crystal; space group; case; method; remark; result; expt.
Cd₂SeTe; #156; -; rSCAN; -; calculated band gap 0.71 eV; -
iridarsenite (iridium diarsenide); #14; -; PBEsol; doubtful; electron band mass 0.42 mₑ; -
KCo₃F₇; #15; -; r2SCAN; -; highest spin moment of any atom 2.790 Bohr magnetons; -
HfVTiO₆; #156; -; PBEsol; -; "density of states N(E) averaged over approximately EF ± 0.2 eV 0.301 states/eV per atom; spin polarization around the Fermi energy 100 %; highest spin moment of any atom 0.998 Bohr magnetons"; -
manganese tetraboride; #71; no spin; PBE; -; density of states N(E) averaged over approximately EF ± 0.4 eV 0.300 states/eV per atom; -
SnSiO₄; #216; on the lattice of TiSiO4; PBEsol; -; calculated minimum direct energy gap 3.779 eV; -
Pd₂CuAg; #12; -; PBE; -; lowest zone-center optical phonon frequency (negative if imaginary) 87.21 cm^-1; -
In₂Ga₂SSe₃; -; sheet, +0.75% biaxial strain in its plane; RPBE; doubtful; E_vac − E_CBM 3.84 eV; -
α-GeTe; R3m; -1.5% biaxial strain in the (0001) plane; PBEsol; -; "a 4.100 Å; c lattice constant 10.62 Å; crystallographic density Dx 6.454 g/cc; mean nearest-neighbour (NN) spacing 2.811 Å; shortest Ge–neighbor distance in the first coordination shell 2.811 Å; distance from germanium to the furthest atom in its first coordination sphere 3.113 Å"; unstrained GeTe (R3m): a = 4.162, c = 10.672 Å (polycrystal, 295 K, XRD), density 6.14 g/cm³
TaWMoP₃; #156; +4.5% uniaxial strain along [0001]; LDA; doubtful: the k-mesh, or the interpolation on it, may be too coarse; density of states N(E) averaged over approximately EF ± 0.2 eV 0.429 states/eV per atom; -
Ge4STe3; Pm; -; optB88-vdW; -; formation enthalpy -0.22 eV atom⁻¹; -
umangite (Cu₃Se₂); -; -; LAK; -; density of states N(E) averaged over approximately EF ± 0.2 eV 0.856 states/eV per atom; -
MnFe₂Ni₃; #123; -1% biaxial strain in the (001) plane; PBEsol; -; atomic volume 10.6 Å³ per atom; -
LiCuTa₂O₆; #146; -; PBEsol; -; hole effective mass mh* harmonically averaged over directions 3.251 mₑ; -
NiFe; #166; +0.5% biaxial strain in the (0001) plane; PBEsol; -; "density of states N(E) averaged over approximately EF ± 0.2 eV 0.910 states/eV per atom; mean carrier speed at the Fermi energy 3.435 10⁵ m/s; spin polarization around the Fermi energy -47.95 %; highest spin moment of any atom 2.409 Bohr magnetons; avg. in-plane stress (+ = tension) 2.085 GPa"; unstrained Fe0.5Ni0.5 (alloy, Fm-3m): ordered moment 2.54 μB (single crystal, for Fe, 300 K, disordered, neutron scattering)
CdGeP2; R3m; -; AM05; doubtful: it includes the strain energy of another functional's geometry; formation enthalpy 0.05 eV atom⁻¹; CdGeP2 (I-42d): formation enthalpy -97.2 kJ/mol
ZrTi₃Si₈; #21; -; LDA; -; density of states N(E) averaged over approximately EF ± 0.4 eV 0.360 states/eV per atom; -
BaPbZr₂O₆; #25; +3% uniaxial strain along [001]; LDA; -; electron band mass 0.66 mₑ; -
Ge₃Si₃N₈; #6; -; PET-OMat-S (machine-learned potential); -; atomic volume 11.6 Å³ per atom; -
IrCo; #166; +1% biaxial strain in the (0001) plane; LAK; -; net magnetization 0.00 μB per atom; -
VIrSi; P-62m; -; vdW-DF-C09; doubtful: it includes the strain energy of another functional's geometry; formation enthalpy -0.60 eV atom⁻¹; -
2H-silicon carbide; -; -1% biaxial strain in the (0001) plane; r2SCAN; -; calculated band gap 2.58 eV; unstrained SiC (2H, P63mc): band gap 3.3 eV (indirect)
KScHf₂O₆; #12; -; PBE; -; "crystallographic density Dx 5.540 g/cc; mean nearest-neighbour (NN) spacing 2.073 Å; a 11.28 Å; lattice constant b 5.682 Å; c lattice constant 5.593 Å; lattice angle β of the conventional cell 116.1 deg"; -
zirconium silicate; #216; -1% biaxial strain in the (110) plane; r2SCAN; -; lowest zone-center optical phonon frequency (negative if imaginary) -44.11 cm^-1; -